Computed values

Crystal & Symmetry & System & Theory & Remark & Result & observed \\
\hline
tungsten molybdenum oxide (W$_{3}$MoO$_{12}$) & P4/mmm & - & LDA & doubtful: it includes the strain energy of another functional's geometry & enthalpy of formation -2.37 eV per atom & - \\
CdSSeZn & P3m1 & - & PBEsol0 & - & theoretical lowest direct band-gap energy E$_{dir}$ 2.311 eV & Cd0.5Zn0.5S0.5Se0.5 (wurtzite, P63mc): band gap = 2.45 eV (film, 300 K, optical transmission) \\
mercury manganese telluride (HgMnTe$_{2}$) & P$\bar{3}$m1 & - & PBEsol & doubtful & DOS spin polarization near E$_{F}$ -19.49 % & - \\
iridium platinum silicide (IrPt$_{3}$Si$_{4}$) & Pm & - & SevenNet-l3i5 (machine-learned potential) & - & average volume per atom 15.2 Å³ per atom & - \\
Al$_{2}$O$_{4}$Zn spinel & - & +3% biaxial strain in the (001) plane, other dimensions held & PBE & - & electron effective mass 0.31 m0 & - \\
aluminum chloride (AlCl3) & C2/m, No. 12 & -2% equibiaxial strain in (001) & revPBE+D3(BJ) & - & average volume per atom 20.7 Å³ per atom & unstrained AlCl3 (C2/m): volume = 22.09 Å³/atom (diffraction) \\
Be & P63/mmc & at 12 GPa & PET-OMAD-S (machine-learned potential) & - & lowest ω$_{opt}$(Γ) (< 0 if imaginary) 497.1 cm-1 & - \\
Fe-Pt-Ni compound FePtNi$_{2}$ & Pmmm & - & WC & - & net magnetic moment μ 1.08 μ_B/atom & - \\